DFT results

r2SCAN+rVV10 predicts that Cd₈Zn₃PtTe₁₂ [P1, #1] has a bulk modulus B_0 of 46 GPa.
r2SCAN predicts that Er₃CuGa₂Al₃ [P6̄2m, #189] has a bulk modulus B_0 of 91 GPa.
r2SCAN gives Ti₄MoTe₄ [I4/m, #87] a bulk modulus B_0 of 43 GPa.
r2SCAN+rVV10 gives BaSrZnWO₆ [F4̄3m, #216] a bulk modulus B_0 of 153 GPa.
r2SCAN gives Sr₃BiO₆ [R3̄, #148] a bulk modulus B_0 of 84 GPa.
r2SCAN gives LiCu₃Si [Cmcm, #63] a bulk modulus B_0 of 125 GPa.
r2SCAN+rVV10 gives Ag₂BeGeTe₄ [I4̄, #82] a bulk modulus B_0 of 51 GPa.
r2SCAN predicts that GaF₃ [C2/m, #12] has a bulk modulus B_0 of 31 GPa. When GaF3 (R-3c) is measured, the bulk modulus is 28 GPa (powder, angle-dispersive X-ray diffraction up to 10 GPa).
r2SCAN+rVV10 predicts that InSe [Pnnm] has a bulk modulus B_0 of 32 GPa. Experimentally, InSe (3-layer polytype, R3m) has a bulk modulus of 35 GPa (ultrasonic measurement).
r2SCAN predicts that DyNiZn [P6̄2m, #189] has a bulk modulus B_0 of 97 GPa.
r2SCAN+U predicts that PbCeV₂O₈ [I4̄, #82] has a bulk modulus B_0 of 128 GPa.
r2SCAN+rVV10 predicts that Tl₄As₂S₅ [Cm, #8] has a bulk modulus B_0 of 22 GPa.